the Cu-Al compound CuAl<sub>3</sub> (R-3m) was studied in EAM (force field) (remark: doubtful: it relaxed to a cell whose proportions differ from the given one's by over 8%), where its mean atomic volume equals 15.5 A^3/atom.
the Y-Hg compound YHg (Pm-3m) was studied in PET-OMAD-S (machine-learned potential), where its mean atomic volume equals 24.6 A^3/atom. Measurements on it find a volume of 24.92 Å³/atom (diffraction).
NaN<sub>3</sub> (sodium nitride) (R-3m) ((0001) plane strained biaxially by -1.6%) was studied in PET-OMAD-S (machine-learned potential), where its mean atomic volume equals 14.3 A^3/atom.
rock-salt NaF (Fm-3m) was studied in DFT (PBE), where its mean atomic volume equals 13.1 A^3/atom. When it is measured, the volume is 12.49 Å³/atom (341 K, diffraction).
Within PET-OMAD-S (machine-learned potential), YSi<sub>2</sub> (yttrium silicide) (P6/mmm) is found to have a mean atomic volume of 18.6 A^3/atom. In experiments on it, the volume is 17.53 Å³/atom (diffraction).
SnSiO<sub>4</sub> (I4<sub>1</sub>/a) was studied in DFT (PBEsol), where its mean atomic volume equals 9.8 A^3/atom.
Within PET-OMAD-S (machine-learned potential), the Au-Cu-Al compound AuCuAl<sub>2</sub> (P2/m) is found to have a mean atomic volume of 14.8 A^3/atom.
the Li-Rh-In compound LiRhIn<sub>2</sub> (Fm-3m) was studied in rSCAN, where its mean atomic volume equals 16.9 A^3/atom.
the Au-Pd-Ag-Sn compound AuPd<sub>2</sub>AgSn<sub>2</sub> (P-3m1) was studied in DFT (PBEsol), where its mean atomic volume equals 17.6 A^3/atom.
Within PET-OMAD-S (machine-learned potential), the Nb-V-Ir compound NbVIr<sub>6</sub> (Fm-3m) is found to have a mean atomic volume of 14.1 A^3/atom.
omega-Ti (+1% uniaxial strain parallel to [1-100]) was studied in PET-OMAD-S (machine-learned potential), where its mean atomic volume equals 16.5 A^3/atom. In the lab, unstrained Ti (P63/mmc) shows a volume of 17.66 Å³/atom (diffraction).
beta-MoB<sub>2</sub> (R-3m) ((0001) plane strained biaxially by +0.5%) was studied in DFT (PBEsol), where its mean atomic volume equals 9.1 A^3/atom. Measurements on unstrained MoB2 (P6/mmm) find a volume of 8.14 Å³/atom (diffraction).